According to PBEsol, HfFeSi [Pnma] has a mass density of 10.29 g cm⁻³, a ⟨dNN⟩ of 2.436 Å, a cell parameter a of 6.295 Å, a unit-cell edge length b of 3.947 Å and a ⟨dNN⟩ (Fe site, 12-fold coordination) of 2.691 Å. In experiments on it, a = 6.325 Å (Guinier powder X-ray diffraction, on the paper's own axes).
According to PBEsol, ScNi2Si2 [I4/mmm] has a mass density of 5.350 g cm⁻³, a ⟨dNN⟩ of 2.382 Å, a cell parameter a of 3.775 Å, a cell length c of 9.517 Å and a ⟨dNN⟩ (Sc site, 16-fold coordination) of 2.973 Å. In the lab, it shows a = 3.806, c = 9.579 Å (tetragonal).
According to PBEsol, Li3Sb [Fm-3m] (+0.8% uniaxial strain along [110]) has a mass density of 3.452 g cm⁻³, a ⟨dNN⟩ of 2.809 Å, a shortest Sb nearest-neighbour distance of 2.809 Å, a maximum first-shell Sb–neighbour separation r_max of 2.819 Å and a mean transverse strain ε_trans of -0.145 %. In experiments on unstrained Li3Sb (β, Fm-3m), the density is 3.29 g/cm³.
According to PBEsol, antiperovskite BiNSr3 has a mass density of 5.806 g cm⁻³, a ⟨dNN⟩ of 2.804 Å, a cell parameter a of 5.180 Å and a ⟨dNN⟩ (Sr site, 2-fold coordination) of 2.590 Å. Experimentally, BiNSr3 (Pm-3m) has a = 5.207 Å (Guinier powder XRD).
At the r2SCAN level, rocksalt ClLi shows a mass density of 2.134 g cm⁻³, a ⟨dNN⟩ of 2.546 Å, a cell parameter a of 5.091 Å and a ⟨dNN⟩ (Li site, 6-fold coordination) of 2.546 Å. Measurements on ClLi (Fm-3m) find a density of 2.07 g/cm³ (rock-salt) and a = 5.13 Å (cF8).
According to PBEsol, tetragonal WTi3 intermetallic [P4/mmm] has a mass density of 8.396 g cm⁻³, a ⟨dNN⟩ of 2.724 Å, a cell parameter a of 3.162 Å, a cell length c of 6.479 Å and a ⟨dNN⟩ (Ti site, 8-fold coordination) of 2.789 Å.
According to PBEsol, CsCl-type YZn ((001) biaxial strain, ε = -1%) has a mass density of 5.923 g cm⁻³, a ⟨dNN⟩ of 3.040 Å, a shortest Y nearest-neighbour distance of 3.040 Å and a maximum first-shell Y–neighbour separation r_max of 3.040 Å.
According to PBEsol, beta-cristobalite-type GeO2 [I-42d] has a mass density of 3.594 g cm⁻³, a cell parameter a of 5.078 Å and a cell length c of 7.498 Å. In the lab, GeO2 (α) shows a density of 6.239 g/cm³.